Calculated properties

## Ag2SrSbAs (space group P4/nmm), (100) surface, film 6.9 angstroms in thickness
HSE06 hybrid DFT results
calculated energy band gap: 0.00 eV

## Sr2MgAg (space group P4/mmm), (110) surface, 8.3 Å film
r2SCAN meta-GGA results
calculated energy band gap: 0.00 eV

## ZnCuPt2Sc4, (11-20) film, ~9 Å thick ({110} of the parent cubic lattice)
HSE12s results
calculated energy band gap: 0.00 eV

## Hg4ZnSe4Te (space group Imm2)
DFT (PBEsol) results
calculated energy band gap: 0.00 eV

## WRh2Cu (space group I4/mmm), (100) surface, 3.9 Å film
HSE06 hybrid DFT results
calculated energy band gap: 0.00 eV

## TeS2 (space group C2)
HSE06+D3(BJ) results
calculated energy band gap: 1.69 eV

## monoclinic NbAlO4
DFT (PBEsol) results
calculated energy band gap: 3.55 eV

## NiZrGe (space group Pnma), (010) surface, film 3.9 angstroms in thickness
HSE06 hybrid DFT results
remark: doubtful
calculated energy band gap: 0.32 eV

## RuCo2Ni (space group R3m), (11-20) surface, 6.3 Å film
HSE06 hybrid DFT results
calculated energy band gap: 0.00 eV

## InHBr (space group C2/m), (110) surface, 12.7 Å film
HSE06 hybrid DFT results
remark: doubtful: the cells may differ in a second way, such as a distortion that only some of them made, so their differences needn't come from the stated change
calculated energy band gap: 3.00 eV

## SiSe2 (space group P-4m2), sheet, number of layers: 3
r2SCAN+D3(BJ) results
calculated energy band gap: 1.40 eV
observed: bulk SiSe2 (phase not stated): band gap = 2.4 eV

## ordered KHgAs0.5Sb0.5 (space group P3m1)
r2SCAN+D4 results
calculated energy band gap: 0.00 eV

## AlPdMg4, (100) film, t ≈ 10 Å, outermost Mg atoms replaced with In
rev-vdW-DF2 results
calculated energy band gap: 0.00 eV

## ZrTi2MoGe8 (space group C222)
vdW-DF3-opt1 results
calculated energy band gap: 0.00 eV

## MnTaGe (space group P-62m), (10-10) surface, film 22.2 angstroms in thickness
r2SCAN meta-GGA results
calculated energy band gap: 0.00 eV

## CaGe3 (space group I4/mmm), (100) surface, film 7.6 angstroms in thickness
HSE06 hybrid DFT results
calculated energy band gap: 0.00 eV
observed: bulk CaGe3 (I4/mmm): band gap = 0 eV (a metal, no gap)